open-framework silicon (Si24), -1.6% uniaxial strain parallel to [010] by LDA (remark: without LO-TO splitting) → top zone-centre optical mode 546 cm-1 [observed: unstrained Si (diamond cubic, Fd-3m): highest zone-centre phonon 520.4 cm⁻¹ (Raman spectroscopy)]
WMo$_2$VC$_4$ [Pmm2] by SevenNet-l3i5 (machine-learned potential) (remark: without LO-TO splitting) → top zone-centre optical mode 753 cm-1
NaInTe2 [R-3m] by vdW-DF2 (remark: without LO-TO splitting) → top zone-centre optical mode 159 cm-1
Fr5CuO2Po [P4/mmm], +0.5% uniaxial strain along [110] by GGA-PBEsol (remark: without LO-TO splitting) → top zone-centre optical mode 601 cm-1
NbS$_2$IBr [P$\bar{1}$] by HSE06+D3 (remark: without LO-TO splitting) → top zone-centre optical mode 613 cm-1
ordered ZnS$_{0.75}$Se$_{0.25}$ [P$\bar{4}$m2], at p = 4 GPa by GGA-PBEsol (remark: without LO-TO splitting) → top zone-centre optical mode 345 cm-1
Li$_2$ZnIn$_2$Se$_4$S [Cm] by PET-OMat-S (machine-learned potential) (remark: without LO-TO splitting) → top zone-centre optical mode 365 cm-1
rhombohedral Sb [R-3m], +1.12% shear strain between [1-100] and [0001] by r²SCAN (remark: without LO-TO splitting) → top zone-centre optical mode 158 cm-1 [observed: unstrained Sb (rhombohedral beta-phase (grey arsenic type), R-3m): highest zone-centre phonon 149.2 cm⁻¹ (Raman spectroscopy)]
AlGa3N3P [Cm] by GGA-PBEsol (remark: without LO-TO splitting) → top zone-centre optical mode 599 cm-1
ordered Mg$_{0.5}$Hg$_{0.5}$Se [I$\bar{4}$2d] by HSE (remark: without LO-TO splitting) → top zone-centre optical mode 285 cm-1
PtCoO$_2$ delafossite, +1.5% (10$\bar{1}$0) biaxial strain by PET-OMat-S (machine-learned potential) (remark: without LO-TO splitting) → top zone-centre optical mode 667 cm-1 [observed: unstrained PtCoO2 (delafossite, R-3m): highest zone-centre phonon 728 cm⁻¹ (A1g, highest of Raman-active modes only, Raman scattering)]
Fe$_7$Al$_2$ [P$\bar{3}$m1], +2.4% (0001) biaxial strain by GGA-PBEsol (remark: without LO-TO splitting) → top zone-centre optical mode 358 cm-1
PdIn$_2$ [Fm$\bar{3}$m] by HISS (remark: without LO-TO splitting) → top zone-centre optical mode 153 cm-1
TiCuZnGe [Pmmm] by HSE (remark: without LO-TO splitting) → top zone-centre optical mode 304 cm-1
NaLi$_2$P [R3m] by MACE-MPA-0 (machine-learned potential) (remark: without LO-TO splitting) → top zone-centre optical mode 435 cm-1
magnesium orthosilicate (Mg$_2$SiO$_4$) [Imma] by GGA-PBEsol (remark: without LO-TO splitting) → top zone-centre optical mode 764 cm-1 [observed: Mg2SiO4 (spinel, Fd-3m): highest zone-centre phonon 837 cm⁻¹ (powder, micro-Raman)]
BaSr$_2$Cd [I4/mmm] by PET-OMat-S (machine-learned potential) (remark: without LO-TO splitting) → top zone-centre optical mode 94 cm-1
AgScGeS$_4$ [I$\bar{4}$], fixed AgAlGeS$_4$ cell by GGA-PBEsol (remark: without LO-TO splitting) → top zone-centre optical mode 390 cm-1
TaNb$_2$Sb$_3$ [Imm2], at p = 6 GPa by r²SCAN (remark: without LO-TO splitting) → top zone-centre optical mode 254 cm-1
Hf$_2$ZrIr$_6$Pt$_3$ [C2/m], -1.5% (001) biaxial strain by PET-OMat-S (machine-learned potential) (remark: without LO-TO splitting) → top zone-centre optical mode 223 cm-1
CaMg$_2$Ag$_2$ [I4/mmm] by PET-OMat-S (machine-learned potential) (remark: without LO-TO splitting) → top zone-centre optical mode 257 cm-1
HgCd2SSe2 [P3m1], on the lattice of HgZn2SSe2 by GGA-PBEsol (remark: without LO-TO splitting) → top zone-centre optical mode 330 cm-1
Sr$_4$CdCuP$_2$As$_2$ [Pm] by r²SCAN (remark: without LO-TO splitting) → top zone-centre optical mode 339 cm-1
tungsten digermanide (WGe$_2$) [I4/mmm] by PET-OMat-S (machine-learned potential) (remark: without LO-TO splitting) → top zone-centre optical mode 256 cm-1
ordered PbSe$_{0.5}$Te$_{0.5}$ [Pmm2], [010] axis strained by +2.4%, remaining dimensions unchanged by HSE (remark: without LO-TO splitting) → top zone-centre optical mode 96 cm-1
Mg2SeTe [I-42d] by GGA-PBEsol (remark: without LO-TO splitting) → top zone-centre optical mode 300 cm-1
Ag$_4$LiI$_5$ [R$\bar{3}$m] by PET-OMat-S (machine-learned potential) (remark: without LO-TO splitting) → top zone-centre optical mode 233 cm-1
AgInGa [Ima2] by PET-OMAD-S (machine-learned potential) (remark: without LO-TO splitting) → top zone-centre optical mode 194 cm-1
ZnCd$_2$Se$_3$ [P3m1], -1% uniaxial strain parallel to [0001] by PET-OMAD-S (machine-learned potential) (remark: without LO-TO splitting) → top zone-centre optical mode 229 cm-1
half-Heusler MgCuSb [F$\bar{4}$3m] by PET-OMat-S (machine-learned potential) (remark: without LO-TO splitting) → top zone-centre optical mode 206 cm-1
ordered Ga$_{0.2}$Al$_{0.8}$P [I$\bar{4}$m2] by GFN1-xTB (tight binding) (remark: without LO-TO splitting) → top zone-centre optical mode 419 cm-1
Zn$_4$Cu$_2$Ga [I4/mmm] by GGA-PBEsol (remark: without LO-TO splitting) → top zone-centre optical mode 258 cm-1